DFT results

1. C7H6FN3O4S2 (P1), +2.4% biaxial strain in the (001) plane, other dimensions held: rVV10 (remark: doubtful) hole effective mass mh* harmonically averaged over directions 4.926 m_0
2. monoclinic TaLaSrBaO6 (Cm): HSE06+BSE (remark: doubtful) binding energy E_bind of the lowest momentum-direct exciton 0.680 eV, index of refraction at 589 nm (excitons included) 2.165
3. orthorhombic V2Ni4Ge5 (Ibam), +2% strain applied along the [100] axis: HSE12 calculated E_gap 0.00 eV
4. tetragonal AlNa2H5 (P4/mmm), (110) biaxial strain, ε = +2.4%: EV93 calculated E_gap 2.69 eV
5. tetragonal ordered InP0.25Sb0.75 (I-42m), fixed In4AsSb3 cell: GGA-PBEsol B0 42 GPa
6. rhombohedral Bi3Se4 (R-3m): r2SCAN+rVV10 volume per atom 29.1 Å³/atom; vs expt.: volume = 29.67 Å³/atom (diffraction)
7. PdAuSn (F-43m): SCAN density of states within about 0.2 eV of the Fermi energy 0.454 states/eV per atom, mean carrier speed at the Fermi energy 9.735 10⁵ m/s
8. triclinic C26H26S2 (P-1), at 1 GPa: r2SCAN+D3(BJ) (remark: doubtful: two programs disagree under rVV10) hole effective mass mh* harmonically averaged over directions 1.611 m_0
9. monoclinic Co2Ir3W (C2/m), -1.5% strain applied along the [001] axis: GGA-PBEsol (remark: doubtful) magnetic moment 0.36 μB per atom
10. tetragonal Ag5F4I (I4/m), (001) biaxial strain, ε = +1.5%: HSE calculated Eg^dir 2.253 eV, strain energy Es 2.168 meV per atom, direction-averaged in-plane stress σip (positive for tension) 1.395 GPa
11. TaCu (P4/nmm): GGA-PBEsol lowest optical phonon frequency at Γ (imaginary shown as negative) 86.27 1/cm
12. orthorhombic AuUCsSe3 (Cmcm): PET-OMat-S (machine-learned potential) volume per atom 31.1 Å³/atom